Calculated properties

formula & space group & lab value & theory & remark & formation energy [eV per atom] \\
\hline
Ta$_{2}$AuMg & P4/mmm & - & DFT (LDA) & - & 0.2 \\
HfNb$_{2}$WN$_{4}$ & Pmm2 & - & DFT (r2SCAN) & - & -1.2 \\
InGa$_{5}$P$_{5}$As & P3m1 & - & PET-OMat-S+D3(BJ) (machine-learned potential) & - & -0.3 \\
Ba2SrCaC4O12 & Pm & - & MACE-MPA-0+D3(BJ) (machine-learned potential) & - & -2.5 \\
KNa$_{5}$O$_{2}$S & Cm & - & DFT (PBEsol) & - & -1.1 \\
Au$_{2}$Al$_{2}$Se$_{3}$S & Pm & - & PET-MAD-S 1.6+D3(BJ) (machine-learned potential) & - & -0.7 \\
Mg$_{3}$Cu$_{2}$ZnSi$_{2}$ & P3m1 & - & hybrid DFT (HSE06) & - & 0.0 \\
Sc$_{3}$SbS$_{3}$ & Cm & - & rMS-RPBEl & doubtful: it includes the strain energy of another functional's geometry & -1.3 \\
ordered CdS$_{0.75}$Te$_{0.25}$ & Amm2 & - & PET-MAD-S 1.6 (machine-learned potential) & - & -0.7 \\
YSc$_{3}$Hf$_{4}$Ag$_{4}$ & Cm & - & DFT (r2SCAN) & - & -0.1 \\
HgSnBiAs & I2$_{1}$2$_{1}$2$_{1}$ & - & PET-OMat-S (machine-learned potential) & - & 0.1 \\
CaSnTe$_{2}$ & P4/mmm & - & SCAN & - & -1.0 \\
YTaC$_{2}$ & R-3m & - & r2SCAN+SOC & - & -0.7 \\
Zr$_{2}$NiAl & Pmm2 & - & DFT (PBEsol) & - & -0.3 \\
Ag$_{2}$HgPbS$_{2}$Te$_{2}$ & Fmm2 & - & PET-OMAD-S (machine-learned potential) & - & -0.1 \\
LaIrP & I4$_{1}$md & - & PET-OMat-S (machine-learned potential) & - & -1.2 \\
RhAl & P4/mmm & RhAl (Pm-3m): formation enthalpy -212.7 kJ/mol (powder, direct synthesis calorimetry) & RPA@r2SCAN & - & -1.1 \\
Ir$_{2}$CuPtAl$_{4}$ & C222 & - & DFT (LDA) & - & -0.8 \\
Hf$_{2}$Sn$_{2}$Se$_{3}$S$_{5}$ & Cm & - & r2SCAN+D3(BJ) & - & -1.2 \\
CsRbV2P4 & F-43m & - & PET-MAD-S 1.6 (machine-learned potential) & - & -0.4 \\
CdHg$_{4}$Se$_{2}$STe$_{2}$ & Cm & - & hybrid DFT (HSE06) & - & -0.3 \\
Sc$_{6}$Sn$_{2}$N & Fm-3m & - & hybrid DFT (HSE06) & doubtful: it includes the strain energy of another functional's geometry & -0.9 \\
Sn5Se7 & C2/m & - & SevenNet-l3i5 (machine-learned potential) & - & -0.4 \\
Ta$_{2}$MoWC$_{2}$ & P3m1 & - & hybrid DFT (HSE06) & doubtful: it includes the strain energy of another functional's geometry & -0.4 \\